PBE0+SOC run on Hf₄SSe₃Te₄ [Pm, monoclinic], Se_Te× defect (site 2 of 4), 24 atoms/cell finished: computed maximum gap around the Fermi energy = 0.891 eV, computed ε(lowest unoccupied) − ε(highest occupied) = 0.891 eV
LDA run on ZrI₃ [P6₃/mcm, hexagonal] finished: computed maximum gap around the Fermi energy = 0.362 eV, computed ε(lowest unoccupied) − ε(highest occupied) = 0.000 eV
HSE06 run on SrCrF₄ [I4/mcm, tetragonal], Cl_F defect, 1 out of 16 finished: computed maximum gap around the Fermi energy = 3.973 eV, computed ε(lowest unoccupied) − ε(highest occupied) = 3.973 eV, total magnetic moment per cell = 16 μB, largest single-site spin moment (m_max) = 3.320 μB
HSE06 run on MnV2ZrO6 [R3], Ni substituting for V (site 1 of 2), 1 in 8 finished: computed maximum gap around the Fermi energy = 1.727 eV, computed ε(lowest unoccupied) − ε(highest occupied) = 0.000 eV, total magnetic moment per cell = 5 μB, largest single-site spin moment (m_max) = 4.546 μB
TASK run on GaAl₃P₂Sb₂ [Cm, monoclinic], Se_P defect (next to 2 Al and 2 Ga), 1 out of 12 finished: computed maximum gap around the Fermi energy = 1.192 eV, computed ε(lowest unoccupied) − ε(highest occupied) = 0.000 eV
DD-RSH-CAM run on YScAlInN₄ [P2/m, monoclinic] finished: computed maximum gap around the Fermi energy = 2.778 eV, computed ε(lowest unoccupied) − ε(highest occupied) = 2.778 eV
HSE06 run on La₃CuSiS₇ [P6₃, hexagonal] finished: computed maximum gap around the Fermi energy = 2.679 eV, computed ε(lowest unoccupied) − ε(highest occupied) = 2.679 eV
r2SCAN run on Zn₆Se₅Te [P3m1, trigonal] finished: computed maximum gap around the Fermi energy = 1.002 eV, computed ε(lowest unoccupied) − ε(highest occupied) = 1.002 eV
r2SCAN0 run on BaH₂O₇Cl₂ [C2/c, monoclinic], Se_O defect (site 4 of 4), 1 out of 14 finished: computed maximum gap around the Fermi energy = 4.727 eV, computed ε(lowest unoccupied) − ε(highest occupied) = 4.727 eV
HSE06 run on Ag₂TeI₄ [I4/m, tetragonal], P_Te defect, 1 out of 4 finished: computed maximum gap around the Fermi energy = 1.674 eV, computed ε(lowest unoccupied) − ε(highest occupied) = 1.674 eV, total magnetic moment per cell = 1 μB, largest single-site spin moment (m_max) = 0.388 μB
PBEsol run on RbKCaH₄ [I4mm, tetragonal], V_Ca× defect, 35 atoms/cell (remark: doubtful) finished: computed maximum gap around the Fermi energy = 1.398 eV
mTASK run on TiSe₂O₆ [R3, rhombohedral] finished: computed maximum gap around the Fermi energy = 3.356 eV, computed ε(lowest unoccupied) − ε(highest occupied) = 3.356 eV
HSE06 run on Mn2Cr3AlSe8 [R-3m] finished: computed maximum gap around the Fermi energy = 1.140 eV, computed ε(lowest unoccupied) − ε(highest occupied) = 1.140 eV, largest single-site spin moment (m_max) = 4.477 μB
HSE06 run on Pb₂Ti₄O₉F₂ [C2/m, monoclinic] finished: computed maximum gap around the Fermi energy = 3.743 eV, computed ε(lowest unoccupied) − ε(highest occupied) = 3.743 eV; vs expt.: optical gap = 3.0 eV (at an unstated temperature, by diffuse reflectance spectroscopy)
DSH run on BeAl2Te4 [I-4] finished: computed maximum gap around the Fermi energy = 2.758 eV, computed ε(lowest unoccupied) − ε(highest occupied) = 2.758 eV
HSE12 run on ScGa₂AlN₄ [Amm2, orthorhombic] finished: computed maximum gap around the Fermi energy = 4.088 eV, computed ε(lowest unoccupied) − ε(highest occupied) = 4.088 eV